In the lab, NaYS2 (R-3m) shows a band gap of 4.01 eV (doped, band edge in photoluminescence excitation). With evGW0@r2SCAN, we obtain for rhombohedral sodium yttrium sulfide (R-3m, #166) a theoretical band gap of 4.06 eV.

With r2SCAN+rVV10, we obtain for cubic nickel disilicide (Fm-3m, #225) (+3.6% biaxial strain parallel to (111)) a theoretical band gap of 0.00 eV.

With OFR2, we obtain for trigonal CHf2N3Nb2 (P-3m1, #164) a density of states within about 0.2 eV of the Fermi level of 0.318 states/eV per atom.

Calculations on orthorhombic ordered Hf0.2Zr0.8 (Immm, #71) (-2% biaxial strain parallel to (010)) with PBEsol yield a volume of 21.5 Å³ per atom.

Calculations on hexagonal ordered Ta0.75Nb0.25N (P-6m2, #187) with PBEsol yield a formation energy of -1.33 eV per atom.

Calculations on cubic AsO6Ra2Y (Fm-3m, #225) with DSH yield a theoretical smallest direct gap of 6.507 eV.

With PBEsol, we obtain for CsNO3 (R32) (remark: without LO-TO splitting) a highest zone-center phonon of 1356 cm⁻¹.

Calculations on Hf3MoIr2 (Cmmm) with PBEsol yield a volume of 17.1 Å³ per atom.

Calculations on Sc2Zr2Ag (I4/mmm) with PBEsol yield a volume of 21.2 Å³ per atom.

With MACE-MPA-0 (machine-learned potential), we obtain for Ta4Mo3 (R-3m) a formation energy of -0.17 eV per atom.

With LDA, we obtain for rhombohedral LaSeTeY (R3m, #160) a density of states within about 0.2 eV of the Fermi level of 0.467 states/eV per atom and a mean Fermi velocity of 4.668 10⁵ m/s.

Calculations on BaNiSnSb (Cmcm) with LDA (remark: doubtful: it includes the strain energy of another functional's geometry) yield a formation energy of -0.63 eV per atom.